PbMg3S4 (space group #160), at 1 GPa; DFT-r2SCAN; average volume per atom: 24.7 Å³ per atom
TaWRu3Co3 (space group #99), +0.75% biaxial strain in the (001) plane; DFT-PBEsol; average volume per atom: 12.9 Å³ per atom
In5P2As2Sb (space group Imm2); DFT (LDA); average volume per atom: 27.5 Å³ per atom
tetragonal CsO2; PET-OMAD-S (machine-learned potential); average volume per atom: 22.1 Å³ per atom [lab value: volume 24.55 Å³/atom (diffraction)]
Nb3P (space group #121); DFT-r2SCAN; average volume per atom: 16.5 Å³ per atom
PbSrSn2O6 (space group #121); DFT-r2SCAN; average volume per atom: 13.4 Å³ per atom
InGaPSb (space group #25); DFT-PBEsol; average volume per atom: 26.9 Å³ per atom
NbMo (space group #65), -1% biaxial strain in the (001) plane; MACE-MPA-0 (machine-learned potential); average volume per atom: 16.6 Å³ per atom
YTaO4 (space group #115), at 4.5 GPa; DFT-PBEsol; average volume per atom: 11.0 Å³ per atom [lab value: YTaO4 (P2/c) at ambient pressure: volume 12.25 Å³/atom (diffraction)]
PtNi3Ge2Si2 (space group P4mm), -2% biaxial strain in the (001) plane; DFT-PBE; average volume per atom: 13.1 Å³ per atom
ScNbPS2 (space group R3m), -0.5% biaxial strain in the (0001) plane; PBE+D3(BJ); average volume per atom: 18.4 Å³ per atom
SnCdO2 (space group Cm), Cm order with 100% unlike pairs; PBE+D3(BJ); average volume per atom: 19.0 Å³ per atom